[r²SCAN+D3(BJ)] rutile GeO2, pressure: 6 GPa: mean atomic volume = 9.1 Å³ per atom; vs lab value: GeO2 (P42/mnm) at ambient pressure: volume 9.20 Å³/atom (diffraction)
[r²SCAN] rocksalt ZrC [Fm-3m], +0.75% equibiaxial strain in (001): mean atomic volume = 13.2 Å³ per atom; vs lab value: unstrained ZrC (Fm-3m): volume 12.98 Å³/atom (298 K, diffraction)
[PET-MAD-S 1.6 (machine-learned potential)] BaAu2 [P6/mmm]: mean atomic volume = 28.2 Å³ per atom; vs lab value: volume 27.44 Å³/atom (diffraction)
[GGA-PBEsol] PdTe2 [P-3m1]: mean atomic volume = 23.9 Å³ per atom; vs lab value: volume 23.90 Å³/atom (113 K, diffraction)
[LDA] rocksalt TaC [Fm-3m], pressure: 2.5 GPa: mean atomic volume = 10.8 Å³ per atom; vs lab value: TaC (Fm-3m) at ambient pressure: volume 11.04 Å³/atom (diffraction)
[LDA] B1 SrTe: mean atomic volume = 35.0 Å³ per atom
[PET-OMAD-S+D3(BJ) (machine-learned potential)] zincblende AlP [F-43m]: mean atomic volume = 20.0 Å³ per atom
[GGA-PBEsol] NbTaP2 [P4/mmm]: mean atomic volume = 15.8 Å³ per atom
[GGA-PBEsol] ε-FeSi [P213], pressure: 3 GPa: mean atomic volume = 10.6 Å³ per atom
[GGA-PBEsol] L12 ScAl3 [Pm-3m]: mean atomic volume = 16.9 Å³ per atom
[GGA-PBEsol] B2 MgLa [Pm-3m], -2% uniaxial strain along [001]: mean atomic volume = 29.7 Å³ per atom; vs lab value: unstrained MgLa (Pm-3m): volume 31.29 Å³/atom (diffraction)
[PET-OMAD-S (machine-learned potential)] alpha-Sn [Fd-3m], +0.75% equibiaxial strain in (110): mean atomic volume = 35.1 Å³ per atom; vs lab value: unstrained Sn (Fd-3m): volume 34.19 Å³/atom (diffraction)
[PET-OMAD-S (machine-learned potential)] Pb3SnTe4 [Pm-3m]: mean atomic volume = 32.9 Å³ per atom
[r²SCAN] Cs3Sb [P63/mmc]: mean atomic volume = 56.3 Å³ per atom
[PET-OMAD-S (machine-learned potential)] InB3P4 [P-43m]: mean atomic volume = 14.6 Å³ per atom
[PW91] GaYN2 [P-4m2], -0.75% equibiaxial strain in (110): mean atomic volume = 15.0 Å³ per atom
[GGA-PBEsol] AuCu3-type YIn3 [Pm-3m], -3% biaxial strain in the (001) plane: mean atomic volume = 22.9 Å³ per atom; vs lab value: unstrained YIn3 (Pm-3m): volume 24.33 Å³/atom (diffraction)
[PET-OMAD-S (machine-learned potential)] half-Heusler PdScSb: mean atomic volume = 20.8 Å³ per atom
[GGA-PBE] MgBe [Pmma]: mean atomic volume = 14.8 Å³ per atom
[LAK] zinc-blende CdTe [F-43m]: mean atomic volume = 37.5 Å³ per atom; vs lab value: volume 34.01 Å³/atom (diffraction)
[MACE-MPA-0 (machine-learned potential)] HgSrO2 [R-3m], -1.5% equibiaxial strain in (0001): mean atomic volume = 20.8 Å³ per atom; vs lab value: unstrained HgSrO2 (P3221): volume 20.14 Å³/atom (diffraction)
[GGA-PBEsol] Cu [Fm-3m], at 4.5 GPa: mean atomic volume = 11.1 Å³ per atom; vs lab value: Cu (Fm-3m) at ambient pressure: volume 11.58 Å³/atom (diffraction)
[GFN1-xTB (tight binding)] MoW7 [Pm-3]: mean atomic volume = 17.9 Å³ per atom
[PET-MAD-S 1.6+D3(BJ) (machine-learned potential)] MgZnSSe [P3m1], at 1.5 GPa: mean atomic volume = 21.9 Å³ per atom